1. In6GaSb7 (R3m, No. 160), +0.8% biaxial strain in the (0001) plane: PBE strain energy per atom 1.096 meV/atom, avg. in-plane stress (+ = tension) 0.612 GPa
2. WZ InP: SevenNet-0 (machine-learned potential) single-crystal elastic constant C44 28.91 GPa, Hill-averaged Poisson ratio 0.276, calculated Vickers hardness (empirical relation) 4.505 GPa, longitudinal sound velocity v_l (polycrystalline) 4.583 km/s, S-wave velocity of the polycrystalline material 2.549 km/s, θ_D^el 283.9 K [measured: InP (F-43m): Poisson's ratio = 0.36, Knoop hardness = 5.4 GPa; InP (zincblende, F-43m): longitudinal speed of sound = 5.13 km/s (300 K), transverse speed of sound = 3.103 km/s (300 K, one of two shear modes), Debye temperature = 420 K (273 K, calorimetric)]
3. Ba2TiSnO6 (P4/mmm, No. 123), at 5 GPa: LDA calculated electronic band gap 1.9 eV
4. CaMgCuO3 (Imm2, No. 44): PBEsol volume per atom 11 Å3/atom